Al₂SSe (No. 164); PET-OMAD-S+D3(BJ) (machine-learned potential); energy of formation -0.74 eV/atom
CdZn2O3 (R3); PBE+D3(BJ) (remark: doubtful: it includes the strain energy of another functional's geometry); energy of formation -1.27 eV/atom
AsNbPTa (No. 7); r2SCAN; energy of formation -0.87 eV/atom
O₃SeSn₂ (No. 166); LDA (remark: doubtful: it includes the strain energy of another functional's geometry); energy of formation -1.41 eV/atom
Nb₃Sn (No. 221); PBEsol; energy of formation -0.13 eV/atom; vs measured: NbSn0.3333 (alloy, Pm-3n): formation enthalpy -21.59 kJ/mol, or -0.1678 eV/atom (298 K, Knudsen effusion mass spectrometry at high temperature)
Al₄AuCu (No. 97); PET-OMAD-S (machine-learned potential); energy of formation -0.20 eV/atom
orthorhombic SSn (No. 62); PBE; energy of formation -0.46 eV/atom; vs measured: formation enthalpy -100 kJ/mol (298 K)
GeMo₂Si₅V (No. 8); SevenNet-0 (machine-learned potential); energy of formation -0.46 eV/atom
HfNbO₈TiZr (No. 3); LDA; energy of formation -3.53 eV/atom
Co2Ni3Si10 (Immm); r2SCAN; energy of formation -0.42 eV/atom
Al₄TaTi (No. 38); AM05 (remark: doubtful: it includes the strain energy of another functional's geometry); energy of formation -0.29 eV/atom
C54 Ge₂Ti; PBEsol; energy of formation -0.53 eV/atom
Al₅Cu₃Ni₂ (No. 123); SevenNet-0 (machine-learned potential) (remark: doubtful: it relaxed to a cell whose proportions differ from the given one's by over 8%); energy of formation -0.41 eV/atom
MoSeTe (No. 8), ultrathin sheet, layer number N = 1; r2SCAN+rVV10; energy of formation -0.42 eV/atom
Co₄Fe₃Ni₅ (No. 47); RPBE (remark: doubtful: it includes the strain energy of another functional's geometry); energy of formation -0.06 eV/atom
Al₂InN₇Sc₄ (No. 160); PET-OMAD-S (machine-learned potential); energy of formation -1.49 eV/atom
BiLiMg (No. 216); PET-OMat-S (machine-learned potential); energy of formation -0.25 eV/atom
In₃N₆ScY₂ (No. 6); r2SCAN; energy of formation -0.95 eV/atom
CdIn₂ (No. 12); PET-OMAD-S (machine-learned potential) (remark: doubtful: it relaxed to a cell whose proportions differ from the given one's by over 8%); energy of formation 0.02 eV/atom
K₂O₃Te (No. 147); MACE-MPA-0 (machine-learned potential); energy of formation -1.66 eV/atom
B₂NP (No. 160); PET-OMAD-S (machine-learned potential); energy of formation -0.38 eV/atom
Pb₃S₂Se₃Sn₂ (No. 166); SevenNet-0 (machine-learned potential); energy of formation -0.50 eV/atom
alpha-PbO2-type O₂Sn; PBEsol+D3(BJ) (remark: doubtful: it includes the strain energy of another functional's geometry); energy of formation -1.82 eV/atom; vs measured: O2Sn (tetragonal, P42/mnm): formation enthalpy -577.6 kJ/mol (298.15 K)
MoSe₄Ta (No. 8); rev-vdW-DF2; energy of formation -0.74 eV/atom
CGeO₁₆Si₆ (No. 81); PBEsol; energy of formation -2.47 eV/atom
GaBAl4N6 (Cm); PBE+D3 (remark: doubtful: it includes the strain energy of another functional's geometry); energy of formation -1.13 eV/atom
AlInO₃ (No. 12); PBE (remark: doubtful: it includes the strain energy of another functional's geometry); energy of formation -2.19 eV/atom
alpha-MoSi₂; LDA (remark: doubtful: it includes the strain energy of another functional's geometry); energy of formation -0.53 eV/atom; vs measured: formation enthalpy -132 kJ/mol (298 K, Knudsen effusion)
Hf2TiS6 (C2/m); WC (remark: doubtful: it includes the strain energy of another functional's geometry); energy of formation -1.51 eV/atom
Al₂CdPt (No. 164); PBE (remark: doubtful: it includes the strain energy of another functional's geometry); energy of formation -0.39 eV/atom
MoW (No. 67); PET-OMat-S (machine-learned potential); energy of formation 0.00 eV/atom
MoW3Ge4Si4 (I4mm); PBEsol; energy of formation -0.26 eV/atom